Calculated properties

crystal	symmetry	case	functional	remark	result	expt.
VRh	P2/m	+2% biaxial strain in the (001) plane, other dimensions held	r2SCAN+SOC	-	calculated band gap Eg 0.00 eV	-
AuSi	Immm	-	DFT-PBEsol	-	density of states within about 0.2 eV of the Fermi energy 0.249 states/eV per atom; average vF 7.476 10⁵ m/s	-
germanium ditelluride	P-3m1	on the lattice of SiTe2	hybrid DFT (HSE06)	-	density of states within about 0.2 eV of the Fermi energy 0.466 states/eV per atom; average vF 6.955 10⁵ m/s	-
Pb4CoCuAg2N2	I4/mmm	-	DFT-PBEsol	doubtful: two programs disagree under PBEsol	volume 19.5 A^3/atom	-
SnS	P3m1	-	rev-vdW-DF2	doubtful: it relaxed to a cell whose proportions differ from the given one's by over 8%	volume 27.2 A^3/atom	SnS (Pnma): volume = 24.31 Å³/atom (diffraction)
Ir4Tl4AlB	C2/m	-	r2SCAN+D3(BJ)	-	volume 17.5 A^3/atom	-
Ba2Sb	Fm-3m	-	DFT-PBEsol	-	bulk modulus B0 27 GPa	-
ordered MgSe0.5Te0.5	R3m	-	DFT (r2SCAN)	-	lattice parameter a 4.379 Å; c-axis lattice parameter 21.52 Å; crystal density 3.556 g/cm3; avg. NN distance rNN 2.631 Å	-
Mg2Sc2Ag3	R-3m	-	DFT (r2SCAN)	-	calculated band gap Eg 0.00 eV	-
Sc2SiTe	R-3m	-	hybrid DFT (HSE06)	-	bulk modulus B0 72 GPa	-
D022 TaNi3	I4/mmm	-1.2% biaxial strain in the (100) plane	DFT-PBEsol	-	calculated band gap Eg 0.00 eV	-
ordered In0.25Al0.75Sb	R3m	-	GW (G0W0@PBEsol)	-	calculated band gap Eg 1.31 eV	-
MgHgSi2As3P	P1	-	PET-OMAD-S+D3(BJ) (machine-learned potential)	-	Voigt–Reuss–Hill shear modulus 24.47 GPa; modulus of elasticity (Hill average) 65.92 GPa; Poisson's ratio (Voigt–Reuss–Hill average) 0.347; vL (polycrystal) 4.550 km/s; transverse elastic wave velocity in the polycrystal 2.202 km/s; elastic Debye temperature θD 262.6 K	-
La2CoIrGe2	P-4m2	-	r2SCAN+rVV10	-	total magnetic moment per atom 0.10 μB/atom	-
CoW	Pm-3m	on the lattice of CoFe	HLE17	-	calculated band gap Eg 0.00 eV	-
LiY2RuO6	P21/c	-	DFT (r2SCAN)	not the ground state	volume 11.2 A^3/atom	-
Cu2Zn3O5	R3m	-	HSEsol	-	calculated band gap Eg 0.00 eV	-
NaMgBN2	I-4m2	-	SevenNet-l3i5 (machine-learned potential)	-	volume 15.2 A^3/atom	-
MgSiPAs	I212121	-	MACE-MPA-0+D3(BJ) (machine-learned potential)	-	volume 21.7 A^3/atom	-
TlTeH	P-1	-	r2SCAN+rVV10	doubtful: it relaxed to a cell whose proportions differ from the given one's by over 8%	effective mass of electrons 0.31 mₑ	-
Ba2RuH6	Fm-3m	-	WC	-	effective mass of electrons 1.14 mₑ	-
ScInS2	R-3m	-1.5% biaxial strain in the (0001) plane	DFT (r2SCAN)	-	calculated smallest valence-to-conduction band gap at the same k-point 1.645 eV	-
Lu3ScC2Cl4	Pm	-	MS-PBEl	doubtful	effective mass of electrons 0.51 mₑ	-
wolframite InTaO4	P2/c	-0.5% uniaxial strain along [010]	DFT-PBEsol	without LO-TO splitting	highest phonon wavenumber at q = 0 (without LO–TO splitting) 803 cm^-1	unstrained InTaO4 (P2/c): highest zone-centre phonon = 829 cm⁻¹ (powder, Raman scattering)
WNbMo3	R3m	-	DFT (r2SCAN)	-	electrical resistivity at 300 K 5.2 μΩ-cm	-
Ba2PdCu	Amm2	-	DFT-PBEsol	-	Poisson's ratio (Voigt–Reuss–Hill average) 0.288; vL (polycrystal) 2.683 km/s; transverse elastic wave velocity in the polycrystal 1.464 km/s; elastic Debye temperature θD 157.2 K	-
Na2AgF3	Immm	-	DFT-PBEsol	-	bulk modulus B0 55 GPa	-
Nb2O2IBr3	P1	+1% uniaxial strain along [010]	rVV10	-	volume 24.4 A^3/atom	-
BaSrScSbO6	F-43m	-	MACE-MPA-0 (machine-learned potential)	-	elastic Debye temperature θD 549.3 K	-
MoCo6Ga	P4/mmm	-	PBEsol+SOC	-	density of states within about 0.4 eV of the Fermi energy 1.312 states/eV per atom	-
HgAlSI	P3m1	-	PET-MAD-S 1.6+D3(BJ) (machine-learned potential)	-	elastic stiffness coefficient c44 4.54 GPa; Poisson's ratio (Voigt–Reuss–Hill average) 0.287; vL (polycrystal) 2.668 km/s; transverse elastic wave velocity in the polycrystal 1.459 km/s; elastic Debye temperature θD 157.5 K	-
Lu3ScN2O3	Cm	-	SevenNet-l3i5 (machine-learned potential)	-	transverse elastic wave velocity in the polycrystal 2.441 km/s; elastic Debye temperature θD 335.4 K	-